Within DFT-PBE, the point defect In<sub>Ge</sub> (next to 1 Ge, 4 Mo, 1 Nb and 4 Si) in NbMoGe<sub>2</sub>Si<sub>2</sub> [Pm] (25% In doping) is found to have a lattice parameter along the a axis of 6.449 Å, a b-axis lattice constant of 3.447 Å, a lattice parameter c of 8.842 Å, an average distance from the dopant site to its 10 nearest neighbors of 2.909 Å and a change in cell volume per atom of 3.983 %.
α-Ga<sub>4</sub>GeO<sub>8</sub> was studied in DFT-PBE, where its lattice parameter along the a axis equals 12.40 Å, its b-axis lattice constant equals 3.044 Å and its lattice parameter c equals 9.516 Å. When Ga4GeO8 (C2/m) is measured, a = 12.169, b = 3.005, c = 9.414 Å (diffraction, on the paper's own axes).
Within DFT-PBE, Fe_Al (site 1 of 3) in orthorhombic Al4 Cu2 Pt1 Ru1 [Cmm2, no. 35] (6.25% Fe doping) is found to have a lattice parameter along the a axis of 5.110 Å, a b-axis lattice constant of 8.221 Å, a lattice parameter c of 5.229 Å, an average distance from the dopant site to its 12 nearest neighbors of 2.705 Å and a change in cell volume per atom of -0.291 %.
Zn<sub>2</sub>Mn<sub>3</sub>O<sub>8</sub> (zinc manganese oxide) [P6<sub>3</sub>mc] was studied in DFT-PBEsol, where its lattice parameter along the a axis equals 5.726 Å and its lattice parameter c equals 9.226 Å.
The point defect Sb<sub>Mo</sub> in a sheet of ordered W<sub>0.5</sub>Mo<sub>0.5</sub>Te<sub>2</sub> (1/6 substitution) was studied in DFT-PBE, where its lattice parameter along the a axis equals 3.555 Å, its b-axis lattice constant equals 6.468 Å, its thickness between the outermost atoms equals 4.203 Å, its average distance from the dopant site to its 8 nearest neighbors equals 3.126 Å and its change in the in-plane area per atom equals 3.966 %.
Ni<sub>2</sub>AuIn<sub>3</sub> intermetallic [Cmmm] was studied in DFT-PBE, where its lattice parameter along the a axis equals 5.646 Å, its b-axis lattice constant equals 9.192 Å, its lattice parameter c equals 4.483 Å, its volumetric mass density equals 9.404 g cm⁻³, its nearest-neighbor distance averaged over all atoms equals 2.696 Å and its mean Au–neighbor distance (10 nearest neighbors) equals 2.793 Å.
The point defect Ga<sub>Al</sub> in ScAlO<sub>3</sub> (scandium aluminum oxide) [R3c] (1/8 substitution) was studied in DFT (LDA), where its lattice parameter along the a axis equals 5.044 Å, its lattice parameter c equals 13.09 Å, its average distance from the dopant site to its 6 nearest neighbors equals 1.968 Å and its change in cell volume per atom equals 1.193 %.
Within DFT-r2SCAN, the point defect P<sub>C</sub> (next to 4 Si) in GeSi<sub>2</sub>C<sub>2</sub>Sn [P3m1] (1/8 substitution) is found to have a lattice parameter along the a axis of 3.591 Å, a lattice parameter c of 8.739 Å, an average distance from the dopant site to its 4 nearest neighbors of 2.382 Å and a change in cell volume per atom of 4.741 %.
Within DFT-PBEsol, Cu2NF [P-4m2] is found to have a lattice parameter along the a axis of 2.875 Å and a lattice parameter c of 5.543 Å.
Within DFT-PBE, the point defect Au<sub>Pt</sub> in PtAgCuIn intermetallic [Pmmm] (25% Au doping) is found to have a lattice parameter along the a axis of 4.019 Å, a b-axis lattice constant of 4.001 Å, a lattice parameter c of 4.185 Å, an average distance from the dopant site to its 12 nearest neighbors of 2.899 Å and a change in cell volume per atom of 1.389 %.
W2MoSi6 [C2/m] was studied in DFT-PBEsol, where its lattice parameter along the a axis equals 8.455 Å, its b-axis lattice constant equals 3.205 Å, its lattice parameter c equals 9.607 Å, its volumetric mass density equals 8.714 g cm⁻³, its nearest-neighbor distance averaged over all atoms equals 2.592 Å and its angle between the a and c axes of the conventional cell equals 112.3 deg.
Within DFT-PBEsol, the point defect Pd<sub>Ag</sub> in Li<sub>3</sub>Ag intermetallic [P6<sub>3</sub>/mmc] (25% Pd doping) is found to have a lattice parameter along the a axis of 5.658 Å, a lattice parameter c of 4.566 Å, an average distance from the dopant site to its 12 nearest neighbors of 2.772 Å and a change in cell volume per atom of -3.140 %.
Within DFT-PBEsol, the point defect Cu<sub>Zn</sub> in ZnSnN<sub>2</sub> (zinc tin nitride) [R3m] (1/7 substitution) is found to have a lattice parameter along the a axis of 3.374 Å, a lattice parameter c of 16.41 Å, an average distance from the dopant site to its 4 nearest neighbors of 2.030 Å and a change in cell volume per atom of -0.389 %.
Within DFT-PBE, HfMoC [P3m1] is found to have a lattice parameter along the a axis of 3.134 Å and a lattice parameter c of 5.005 Å.
Within PBE+D3(BJ), the point defect Sb<sub>Ta</sub> in TaMoS<sub>2</sub>Te<sub>2</sub> [P-6m2] (1/4 substitution) is found to have a lattice parameter along the a axis of 3.307 Å, a lattice parameter c of 13.78 Å, an average distance from the dopant site to its 6 nearest neighbors of 2.994 Å and a change in cell volume per atom of 4.672 %.
Within DFT-PBE, CdGeNAs [P3m1] is found to have a lattice parameter along the a axis of 3.802 Å and a lattice parameter c of 6.421 Å.
wurtzite ZnSe [P6<sub>3</sub>mc] was studied in DFT-PBEsol, where its lattice parameter along the a axis equals 3.980 Å, its lattice parameter c equals 6.540 Å, its volumetric mass density equals 5.345 g cm⁻³, its nearest-neighbor distance averaged over all atoms equals 2.441 Å and its shortest interatomic contact equals 2.441 Å. In experiments on it, a = 4.01, c = 6.54 Å (wurtzite) and the density is 5.266 g/cm³ (wurtzite).
The point defect Bi<sub>Sn</sub> in ordered Sn<sub>0.125</sub>Ge<sub>0.625</sub>Si<sub>0.25</sub> [P3m1] (1/4 substitution) was studied in DFT-PBE, where its lattice parameter along the a axis equals 4.113 Å, its lattice parameter c equals 13.51 Å, its average distance from the dopant site to its 4 nearest neighbors equals 2.712 Å and its change in cell volume per atom equals 1.281 %.
Within DFT (LDA), TiN (titanium nitride) [I4/mmm] (ε<sub>biaxial</sub> = -4.5%, strain plane (001)) is found to have a lattice parameter along the a axis of 2.821 Å and a lattice parameter c of 4.252 Å.
The point defect Ta<sub>Ti</sub> in TiCrCo<sub>4</sub> intermetallic [F-43m] (1/4 substitution) was studied in DFT-PBE, where its lattice parameter along the a axis equals 6.621 Å, its average distance from the dopant site to its 16 nearest neighbors equals 2.781 Å and its change in cell volume per atom equals 0.224 %.
Within DFT-PBEsol, In3AlN4 [P3m1] is found to have a lattice parameter along the a axis of 3.419 Å, a lattice parameter c of 11.17 Å, a volumetric mass density of 6.276 g cm⁻³, a nearest-neighbor distance averaged over all atoms of 2.048 Å and a shortest interatomic contact of 1.871 Å.
Within DFT-PBEsol, trigonal K<sub>2</sub>GeF<sub>6</sub> is found to have a lattice parameter along the a axis of 5.624 Å, a lattice parameter c of 4.645 Å, a volumetric mass density of 3.456 g cm⁻³, a nearest-neighbor distance averaged over all atoms of 2.045 Å and a shortest interatomic contact of 1.818 Å. In experiments on K2GeF6 (P-3m1), a = 5.62, c = 4.65 Å (Debye-Scherrer X-ray powder diffraction) and the density is 3.32 g/cm³.
ScInO<sub>3</sub> (scandium indium oxide) [R3c] was studied in DFT-PBE, where its lattice parameter along the a axis equals 5.467 Å, its lattice parameter c equals 14.64 Å, its volumetric mass density equals 5.464 g cm⁻³, its nearest-neighbor distance averaged over all atoms equals 2.095 Å and its mean In–neighbor distance (6 nearest neighbors) equals 2.226 Å.
Within DFT-PBEsol, Co substituting for Pd in PdNi2 [P-3m1] (11.1% Co) is found to have a lattice parameter along the a axis of 2.580 Å, a lattice parameter c of 6.157 Å, an average distance from the dopant site to its 12 nearest neighbors of 2.555 Å and a change in cell volume per atom of -1.323 %.